compound & space group & case & expt. & method & remark & result \\
\hline
BiFeTiNaO6 & R3, No. 146 & - & - & HSE12s & doubtful: the run may have ended in a false, metastable or unconverged electronic or spin state & highest spin moment of any atom 2.335 Bohr magnetons \\
VRb2Cl3F & Immm, No. 71 & +0.8% uniaxial strain along [001] & - & PBE0-1/3 & not the ground state & highest spin moment of any atom 2.696 Bohr magnetons \\
CuAgF6 & R-3, No. 148 & +1.2% biaxial strain in the (11-20) plane & - & PBEsol+U & doubtful: a missing or small moment may come from starting with too little spin, or none & highest spin moment of any atom 0.003 Bohr magnetons \\
Cr4MnCaSe8 & F-43m, No. 216 & -1% uniaxial strain along [111] & - & r²SCAN & - & highest spin moment of any atom 4.431 Bohr magnetons; E_strain 0.464 meV per atom; uniaxial normal stress (compression negative) -0.644 GPa \\
Fr2MoOI5 & I4mm & - & - & MN15-L & not the ground state & highest spin moment of any atom 1.068 Bohr magnetons \\
InNa2Gd3S6 & C2/m, No. 12 & - & - & B3PW91 & - & highest spin moment of any atom 6.854 Bohr magnetons \\
wolframite-type nickel molybdate & - & - & NiMoO4 (C2/m): ordered moment = 1.45 μB (for Ni, 1.5 K, neutron powder diffraction) & LDA & not the ground state & highest spin moment of any atom 1.474 Bohr magnetons \\
HgMnCl2 & C2/m, No. 12 & +0.8% biaxial strain in the (010) plane & - & TASK & - & highest spin moment of any atom 4.604 Bohr magnetons \\
V2MgTe4 & C2/m, No. 12 & - & - & GGA-PBEsol & - & highest spin moment of any atom 1.986 Bohr magnetons \\
alpha-AuO2F6 & - & at 3 GPa & - & vdW-DF-C09 & - & highest spin moment of any atom 0.500 Bohr magnetons \\
MnPtF6 & R-3 & - & - & LDA & - & highest spin moment of any atom 4.281 Bohr magnetons \\
Ti3Te4 & R-3m, No. 166 & - & - & HSE & - & highest spin moment of any atom 1.555 Bohr magnetons \\
InMnAgS3 & P1, No. 1 & -1% biaxial strain in the (001) plane & - & Hartree-Fock & - & highest spin moment of any atom 4.771 Bohr magnetons; E_strain 1.415 meV per atom; average in-plane normal stress (+ tensile, − compressive) -0.824 GPa \\
Mg4MnSe2Te3 & Imm2 & on the lattice of Cd4MnSe2Te3 & - & GGA-PBEsol & - & highest spin moment of any atom 4.394 Bohr magnetons \\
NiZn5O6 & C2/m, No. 12 & +1.5% shear strain between [100] and [010] & - & M08-HX & - & highest spin moment of any atom 1.775 Bohr magnetons \\
MnS2 & Pa-3 & - & MnS2 (pyrite, Pa-3): ordered moment = 5 μB (for Mn) & TM & - & highest spin moment of any atom 1.070 Bohr magnetons \\